First-principles data

## Al7PAs6 [R3m]
r²SCAN results
calculated band gap: 1.76 eV

## RbCrF6 [R-3]
GGA-PBEsol results
volume: 15.4 Å³/atom

## Ba4SbCl5 [Immm]
r²SCAN results
remark: doubtful
hole mass (harmonic mean over directions): 0.708 m_e

## TiPtNiZn [I-4m2]
r²SCAN results
energy of formation: -0.68 eV/atom

## Zn2SiGeN4 [Pc]
GGA-PBEsol results
mean electronic relative permittivity: 5.557
long-wavelength refractive index (mean over directions): 2.357

## molybdenum monophosphide [Pnma]
GGA-PBEsol results
transverse speed of sound in a polycrystal: 4.102 km/s
elastic Debye temperature: 561.0 K
measured: MoP (hexagonal WC-type, P-6m2): Debye temperature = 573 K (single crystal, calorimetric, specific heat)

## HfTi2C3 [P-3m1], at p = 5 GPa
optPBE-vdW results
volume: 12.9 Å³/atom

## barium yttrium oxide [Fd-3m]
LAK results
hole mass (harmonic mean over directions): 1.452 m_e

## SnPtO4 [I41md]
r2SCAN-L results
volume: 11.7 Å³/atom

## Ti2NbSi2 [P4/mbm], -3% uniaxial deformation along [110]
r²SCAN results
lowest optical phonon at the zone centre (negative if imaginary): 120.9 cm⁻¹

## Au4Cu3 [I4/mmm]
HSE results
calculated band gap: 0.00 eV

## SrLaAu2P2 [P-3m1], -3.6% uniaxial deformation along [11-20]
DFT-LDA results
density of states within about 0.2 eV of the Fermi level: 0.369 states/eV per atom